DFT results

revPBE predicts that CdSnO3 (cadmium metastannate) in C2/m has a volume of 15 Å^3/atom. GGA-PBE gives InGaAsBi in R3m a volume of 31 Å^3/atom. rigid-ion Morse (force field) gives GeSnO4 in P2_1/c a volume of 11 Å^3/atom. GGA-PBE predicts that Ca3CdC4O12 in P-1 has a volume of 13 Å^3/atom. GGA-PBEsol gives YGa2AlN4 in Pm a volume of 13 Å^3/atom. PET-OMAD-S (machine-learned potential) predicts that Ga4P3N in Cm has a volume of 18 Å^3/atom. GGA-PBEsol predicts that ZrTaN2 in C2/m has a volume of 11 Å^3/atom. GGA-PBEsol gives TaNb2V3N6 in P-6 a volume of 10 Å^3/atom. PET-OMAD-S (machine-learned potential) predicts that wurtzite zinc(II) selenide has a volume of 22 Å^3/atom. As measured, it has a volume of 22.39 Å³/atom (diffraction). MACE-MPA-0 (machine-learned potential) gives TaSiC2 in R3m a volume of 12 Å^3/atom. r²SCAN+D3(BJ)-ATM predicts that TiF2Br2 in Cmmm has a volume of 24 Å^3/atom. GGA-PBEsol predicts that Ga2PAs in P3m1 has a volume of 21 Å^3/atom.